C3Hf2NZr2 (R-3m, rhombohedral) by PET-MAD-S 1.6 (machine-learned potential) => elastic constant C44 166.8 GPa
Nd2O6TiZn (P4/mmm, tetragonal) by rigid-ion Morse (force field) => elastic constant C44 78.59 GPa, Poisson's ratio (Hill) 0.262, polycrystalline P-wave velocity 6.257 km/s, shear sound speed (polycrystalline) 3.553 km/s, θD from the mean sound velocity 509.1 K
Ti3Mo3Al2C4 (P-3m1) by PET-MAD-S 1.6 (machine-learned potential) => elastic constant C44 133.4 GPa, Poisson's ratio (Hill) 0.229, polycrystalline P-wave velocity 7.154 km/s, shear sound speed (polycrystalline) 4.239 km/s, θD from the mean sound velocity 603.6 K
gold (Au) by PBEsol => elastic constant C44 34.84 GPa [observed: C44 42 GPa (cubic, single crystal, 296.5 K)]
PbSi5 (P3m1, trigonal) by MACE-MPA-0 (machine-learned potential) => elastic constant C44 25.38 GPa
ordered ZnSn0.5Si0.5O3 (R3, rhombohedral) by SevenNet-l3i5 (machine-learned potential) => elastic constant C44 10.78 GPa, Poisson's ratio (Hill) 0.386
Al2O6TiY (P4/mmm, tetragonal) by MACE-MPA-0 (machine-learned potential) => elastic constant C44 75.53 GPa
SnLa2TiO6 (R-3) by MACE-MPA-0 (machine-learned potential) => elastic constant C44 16.17 GPa, Poisson's ratio (Hill) 0.387, polycrystalline P-wave velocity 4.615 km/s, shear sound speed (polycrystalline) 1.983 km/s, θD from the mean sound velocity 271.9 K
TaWC (P3m1) by SevenNet-l3i5 (machine-learned potential) => elastic constant C44 94.36 GPa, Poisson's ratio (Hill) 0.342, polycrystalline P-wave velocity 4.586 km/s, shear sound speed (polycrystalline) 2.247 km/s, θD from the mean sound velocity 315.2 K
copper (Cu) by LDA => elastic constant C44 97.98 GPa, Poisson's ratio (Hill) 0.348, polycrystalline P-wave velocity 5.289 km/s, shear sound speed (polycrystalline) 2.553 km/s, θD from the mean sound velocity 384.8 K [observed: C44 75.3 GPa (cubic, single crystal, 298 K, adiabatic), Poisson's ratio 0.355 (polycrystal, 300 K), longitudinal speed of sound 5010 m/s (298 K, rolled), transverse speed of sound 2.325 km/s (polycrystal, 295 K), Debye temperature 343 K (fcc)]
SeTe2Zn3 (P3m1, trigonal) by SevenNet-0 (machine-learned potential) => elastic constant C44 14.86 GPa, Poisson's ratio (Hill) 0.337, polycrystalline P-wave velocity 3.574 km/s, shear sound speed (polycrystalline) 1.771 km/s, θD from the mean sound velocity 195.9 K
K2O6TiW (P4/mmm, tetragonal) by SevenNet-0 (machine-learned potential) => elastic constant C44 85.08 GPa, Poisson's ratio (Hill) 0.235, polycrystalline P-wave velocity 7.454 km/s, shear sound speed (polycrystalline) 4.387 km/s, θD from the mean sound velocity 621.3 K
Ga5InP6 (P3m1, trigonal) by PET-OMat-S (machine-learned potential) => elastic constant C44 39.63 GPa, Poisson's ratio (Hill) 0.244, empirically predicted hardness HV 6.710 GPa, polycrystalline P-wave velocity 5.636 km/s, shear sound speed (polycrystalline) 3.281 km/s, θD from the mean sound velocity 388.1 K
zinc germanium nitride (ZnGeN2) (R3m, rhombohedral) by PET-OMAD-S+D3(BJ) (machine-learned potential) => elastic constant C44 68.27 GPa
BiGa2InP2 (P3m1, trigonal) by PET-OMAD-S (machine-learned potential) => elastic constant C44 22.73 GPa
GaIn2N3 (P3m1, trigonal) by PET-MAD-S 1.6 (machine-learned potential) => elastic constant C44 55.15 GPa, Poisson's ratio (Hill) 0.312, empirically predicted hardness HV 9.792 GPa, polycrystalline P-wave velocity 5.968 km/s, shear sound speed (polycrystalline) 3.117 km/s, θD from the mean sound velocity 429.2 K
O5ReSc2 (P4/n, tetragonal) by r2SCAN+D3(BJ) (remark: doubtful: the cell is unstable against strain in DFT) => elastic constant C44 23.91 GPa, Poisson's ratio (Hill) 0.372, polycrystalline P-wave velocity 5.808 km/s, shear sound speed (polycrystalline) 2.619 km/s, θD from the mean sound velocity 396.4 K
CoNiSi6Ti (P3m1, trigonal) by PET-OMat-S (machine-learned potential) => elastic constant C44 87.06 GPa
Pb (Fm-3m) by PBEsol => elastic constant C44 20.16 GPa [observed: C44 14.7 GPa (fcc, single crystal, 298 K, adiabatic, approximate)]
In2PAs (P-4m2) by PET-OMAD-S (machine-learned potential) => elastic constant C44 37.66 GPa, Poisson's ratio (Hill) 0.296, empirically predicted hardness HV 4.222 GPa, polycrystalline P-wave velocity 4.304 km/s, shear sound speed (polycrystalline) 2.319 km/s, θD from the mean sound velocity 257.6 K
Pb2TiNbO6 (P4/mmm) by SevenNet-l3i5 (machine-learned potential) => elastic constant C44 58.21 GPa
MoO9W2 (P-3m1, trigonal) by PET-OMat-S (machine-learned potential) => elastic constant C44 193.2 GPa
CoIrGe2Si2 (R-3m) by SevenNet-l3i5 (machine-learned potential) => elastic constant C44 25.89 GPa
Al2O6SnSr (P-3m1, trigonal) by MACE-MPA-0 (machine-learned potential) => elastic constant C44 89.06 GPa
C2NbSi (P3m1, trigonal) by PET-OMat-S (machine-learned potential) => elastic constant C44 25.35 GPa
Mg3SeTe2 (P3m1, trigonal) by PET-OMAD-S+D3(BJ) (machine-learned potential) => elastic constant C44 8.58 GPa
CuSe (F-43m) by r2SCAN => elastic constant C44 18.99 GPa, Poisson's ratio (Hill) 0.427, polycrystalline P-wave velocity 3.993 km/s, shear sound speed (polycrystalline) 1.426 km/s, θD from the mean sound velocity 177.3 K
CrN2Nb (P4/mmm, tetragonal) by MACE-MPA-0 (machine-learned potential) => elastic constant C44 22.83 GPa
PdPt3Sn4Ti4 (P-43m, cubic) by PBEsol => elastic constant C44 68.18 GPa, Poisson's ratio (Hill) 0.324, polycrystalline P-wave velocity 4.819 km/s, shear sound speed (polycrystalline) 2.461 km/s, θD from the mean sound velocity 305.6 K
ordered In0.5Ga0.5P (P3m1, trigonal) by PET-MAD-S 1.6 (machine-learned potential) => elastic constant C44 31.65 GPa, Poisson's ratio (Hill) 0.272, empirically predicted hardness HV 5.763 GPa, polycrystalline P-wave velocity 5.228 km/s, shear sound speed (polycrystalline) 2.926 km/s, θD from the mean sound velocity 341.2 K
ScTi6W (P-6m2, hexagonal) by PET-OMAD-S (machine-learned potential) => elastic constant C44 32.41 GPa
Ag2CuSn (P-6m2) by PET-MAD-S 1.6 (machine-learned potential) => elastic constant C44 18.80 GPa, Poisson's ratio (Hill) 0.398, polycrystalline P-wave velocity 3.408 km/s, shear sound speed (polycrystalline) 1.405 km/s, θD from the mean sound velocity 180.5 K